Computed values

Q: What does AM05 give for orthorhombic TiMo [Cmmm] (+3.6% shear strain between [100] and [010])?
A: The softest optical mode frequency at q = 0 (negative if unstable) is 176.6 cm-1.

Q: What does PBEsol give for cubic LiAlFe4Se8 [F-43m]?
A: The density of states within about 0.4 eV of the Fermi energy is 0.793 states/eV per atom, the spin polarization near the Fermi level is -62.47 % and the maximum site-projected spin moment is 0.941 μB.

Task: estimate the PW91 result for beta-Si3N4 (at 1.5 GPa) (remark: doubtful: it includes the strain energy of another functional's geometry).
Answer: enthalpy difference with respect to the P31c structure -1.230 meV atom⁻¹

Task: estimate the HSE06@PBE result for hexagonal LaKO2 [P6_3/mmc] (at 0.5 GPa).
Answer: calculated VBM–CBM gap 2.56 eV

Task: estimate the PET-OMat-S (machine-learned potential) result for beta1-NiZn.
Answer: B0 149 GPa

Q: What does SCAN give for MnI2 [C2/m] (+1.6% uniaxial strain along [010])?
A: The maximum site-projected spin moment is 4.456 μB.
As measured, unstrained MnI2 (trigonal, P-3m1) has an ordered moment of 4.6 μB (for Mn, 1.3 K).

Q: What does PBEsol give for rhombohedral SnSi4 [R3m] (+1.2% biaxial strain in the (0001) plane)?
A: The strain energy per atom is 3.145 meV atom⁻¹ and the average in-plane stress (σxx + σyy)/2 (tensile > 0) is 1.899 GPa.

Q: What does PBEsol give for orthorhombic SnGeSi2O8 [Pmmm]?
A: The ΔHf is -2.17 eV atom⁻¹.

Q: What does PBE give for cubic fluorite SnO2?
A: The ρ_calc is 7.321 g/cm^3, the average nearest-neighbor distance is 2.231 Å, the cell parameter a is 5.152 Å and the average of the 8 shortest interatomic distances from the Sn site is 2.231 Å.
In experiments on SnO2 (tetragonal, P42/mnm), the density is 6.9 g/cm³.

Q: What does PBE give for tetragonal Li2TaSbO6 [P4/m]?
A: The softest optical mode frequency at q = 0 (negative if unstable) is -183.9 cm-1.

Q: What does r²SCAN give for cubic BaTiO3 [Pm-3m] (-0.75% biaxial strain in the (001) plane)?
A: The me* is 0.61 mₑ.
In the lab, unstrained BaTiO3 (phase not stated) shows an electron mass of 10 m_e (smallest effective mass, slightly oxygen-deficient).

Q: What does LDA give for monoclinic NbW2MoS5Te3 [Pm] (-2% biaxial strain in the (001) plane)?
A: The cell volume per atom is 19.5 Å3/atom.

Q: What does PBEsol give for tetragonal Sc2ZnPb [P4/mmm]?
A: The cell volume per atom is 20.6 Å3/atom.

Task: estimate the RPBE result for tetragonal ZnPbO2 [P4mm].
Answer: calculated VBM–CBM gap 1.64 eV

Q: What does PBE give for 14H-SiC (+1.5% biaxial strain in the (10-10) plane, other dimensions held)?
A: The average nearest-neighbor distance is 1.905 Å, the shortest C–neighbor distance in the first coordination shell is 1.905 Å and the maximum first-shell bond length around carbon is 1.929 Å.

Q: What does LDA give for ε-Ti2N (-0.8% biaxial strain in the (001) plane)?
A: The density of states within about 0.2 eV of the Fermi energy is 0.478 states/eV per atom, the strain energy per atom is 2.528 meV atom⁻¹ and the average in-plane stress (σxx + σyy)/2 (tensile > 0) is -4.088 GPa.

Q: What does HSE06@PBE give for rhombohedral Ge5SiN8 [R-3m]?
A: The calculated lowest direct band-gap energy E_dir is 3.255 eV.

Task: estimate the PBEsol result for TiTaCo3Al3 [P-4m2].
Answer: density of states within about 0.2 eV of the Fermi energy 1.065 states/eV per atom, spin polarization near the Fermi level -0.90 % and maximum site-projected spin moment 0.128 μB

Q: What does SCAN give for tetragonal TaSiGe2 [P-4m2] (remark: doubtful: it includes the strain energy of another functional's geometry)?
A: The ΔHf is 0.72 eV atom⁻¹.

Q: What does SevenNet-l3i5 (machine-learned potential) give for RbBiO2 [R-3m]?
A: The cell volume per atom is 19.3 Å3/atom.

Q: What does LAK give for tetragonal MgPbO2 [P4/nmm] (+0.8% uniaxial strain along [001])?
A: The cell volume per atom is 19.1 Å3/atom.

Task: estimate the MACE-MPA-0 (machine-learned potential) result for GeBiSbTe4 [R3m] (-1% biaxial strain in the (0001) plane).
Answer: strain energy per atom 0.860 meV atom⁻¹ and average in-plane stress (σxx + σyy)/2 (tensile > 0) -0.441 GPa

Task: estimate the SevenNet-0 (machine-learned potential) result for hexagonal W4MoN5 [P-6m2] (-1% biaxial strain in the (0001) plane).
Answer: cell volume per atom 10.3 Å3/atom

Task: estimate the LAK result for cubic Al3GaN4 [Pm-3m] (+2.25% biaxial strain in the (001) plane, other dimensions held).
Answer: calculated lowest direct band-gap energy E_dir 2.655 eV
In experiments on Al0.75Ga0.25N (alloy, wurtzite, P63mc), the band gap is 5.25 eV (film, 300 K, deep-UV photoluminescence).